When the Ru-Ir-Ni-Al compound Ru2IrNi2Al5 (P4mm, No. 99) is calculated with PET-OMat-S (machine-learned potential), the formation energy is -0.7 eV/atom. When TiMoAl6 (C2/m) is calculated with r2SCAN+D3(BJ)-ATM (remark: doubtful: it includes the strain energy of another functional's geometry), the formation energy is -0.4 eV/atom. We ran PET-MAD-S 1.6 (machine-learned potential) on ScAl2P3 (scandium aluminum phosphide) (P-6m2, No. 187) and found that its formation energy is -0.8 eV/atom. We ran DFT (LDA) on ordered Sn0.5Si0.5O2 (P-421m, No. 113) (remark: doubtful: it includes the strain energy of another functional's geometry) and found that its formation energy is -2.4 eV/atom. We ran DFT-r2SCAN on Na6ZnGe2 (sodium zinc germanide) (C2/m, No. 12) and found that its formation energy is -0.2 eV/atom. When a sheet of ordered InSe0.75S0.25 (Pm, No. 6) (1 layer) is calculated with PBEsol+D3(BJ) (remark: doubtful: it includes the strain energy of another functional's geometry), the formation energy is -0.4 eV/atom. When tetragonal tin monoxide is calculated with DFT (LDA), the formation energy is -1.5 eV/atom. Experimentally, SnO (P4/nmm) has a formation enthalpy of -286.2 kJ/mol (298 K). We ran PET-MAD-S 1.6+D3(BJ) (machine-learned potential) on Al5PAs3Sb (Imm2, No. 44) and found that its formation energy is -0.5 eV/atom. We ran DFT-r2SCAN on V6BiSb3 (vanadium bismuth antimonide) (R3m, No. 160) and found that its formation energy is -0.1 eV/atom. When the Ni-Au-Cu-Sn compound Ni4AuCuSn2 (R-3m, No. 166) is calculated with r2SCAN+rVV10, the formation energy is -0.1 eV/atom. When Na4SiGeS6 (Cm, No. 8) is calculated with DFT-PBE, the formation energy is -0.9 eV/atom. We ran PW91 on ZrSnGeSi3N8 (Pm, No. 6) and found that its formation energy is -0.7 eV/atom. We ran DFT-PBEsol on V3AsP2 (Cmcm, No. 63) and found that its formation energy is -0.8 eV/atom. We ran DFT-PBEsol on ordered Hf0.5Ti0.5O2 (P21/m, No. 11) and found that its formation energy is -3.3 eV/atom. In experiments on HfTiO4 (orthorhombic alpha-PbO2 type, disordered, Pbcn), the formation enthalpy is -2034 kJ/mol (powder, 298 K, oxide-melt solution calorimetry with tabulated oxide enthalpies). When BiAsF10 (P4/m, No. 83) is calculated with PBE+D3(BJ), the formation energy is -1.8 eV/atom. When WTiRu2O8 (tungsten titanium ruthenium oxide) (Cmm2, No. 35) is calculated with DFT-r2SCAN (remark: doubtful: it includes the strain energy of another functional's geometry), the formation energy is -2.0 eV/atom. When cotunnite-type barium iodide is calculated with PET-OMAD-S+D3(BJ) (machine-learned potential), the formation energy is -2.2 eV/atom. Measurements on it find a formation enthalpy of -605 kJ/mol, or -2.09 eV/atom (PbCl2 type). We ran r2SCAN+rVV10 on antiperovskite La3InN and found that its formation energy is -1.1 eV/atom. We ran revPBE on Sn3Ge3N8 (P-6) (remark: doubtful: it includes the strain energy of another functional's geometry) and found that its formation energy is 0.4 eV/atom. When ordered In1.5Ga0.5O3 (R3, No. 146) is calculated with SevenNet-l3i5 (machine-learned potential), the formation energy is -1.6 eV/atom. We ran r2SCAN+D3(BJ) on the Na-Li-Zn-Ga compound Na4Li2ZnGa2 (Cm, No. 8) (remark: doubtful: it includes the strain energy of another functional's geometry) and found that its formation energy is -0.1 eV/atom. When HfZrTi2Si3Ge (Pm, No. 6) is calculated with DFT-PBE, the formation energy is -0.8 eV/atom. When VWTa2Ge2Si6 (I4mm, No. 107) is calculated with DFT (LDA) (remark: doubtful: it includes the strain energy of another functional's geometry), the formation energy is -0.4 eV/atom. We ran DFT (LDA) on Mo3ReS4Se4 (Pm, No. 6) and found that its formation energy is -0.8 eV/atom. When the Cr-Fe-Ni-Cu compound CrFeNiCu (P4mm, No. 99) is calculated with DFT-PBEsol, the formation energy is 0.1 eV/atom. When SnGeSeS3 (P1, No. 1) is calculated with PET-OMat-S (machine-learned potential), the formation energy is -0.3 eV/atom. When GeC (P-6m2) is calculated with rSCAN (remark: doubtful: it includes the strain energy of another functional's geometry), the formation energy is 0.8 eV/atom. When BaCuNiAs2 (I-4m2) is calculated with DFT-PBE, the formation energy is -0.6 eV/atom. When the V-Co-Ni-Sn compound V4Co3Ni5Sn4 (P-43m, No. 215) is calculated with SCAN (remark: doubtful: it includes the strain energy of another functional's geometry), the formation energy is -0.1 eV/atom. When sperrylite (platinum diarsenide) is calculated with PW91, the formation energy is -0.5 eV/atom. Experimentally, it has a formation enthalpy of -175.7 kJ/mol (powder, 298 K, torsion effusion decomposition pressures). When CsRb3Li2In2Cl12 (R3m) is calculated with vdW-DF, the formation energy is -2.0 eV/atom. When a sheet of NbSeTe (P-3m1, No. 164) (1 layer) is calculated with PBE+D3(BJ), the formation energy is -0.5 eV/atom.